Simulation summary

W4Mo3 in I4/mmm, tetragonal
functional: EAM (force field)
remark: without LO-TO splitting
highest zone-center phonon: 232 cm-1

Ca2NiAu3Ga4 in P-4m2, tetragonal
functional: MACE-MPA-0 (machine-learned potential)
remark: without LO-TO splitting
highest zone-center phonon: 204 cm-1

HfSeH2 in R3m, rhombohedral
functional: PBEsol
remark: without LO-TO splitting
highest zone-center phonon: 1397 cm-1

BaMnO3 in P-3m1, trigonal
functional: SevenNet-0 (machine-learned potential)
remark: not the ground state; without LO-TO splitting
highest zone-center phonon: 600 cm-1
lab value: BaMnO3 (P63/mmc): highest zone-centre phonon 660 cm⁻¹ (300 K, Raman scattering)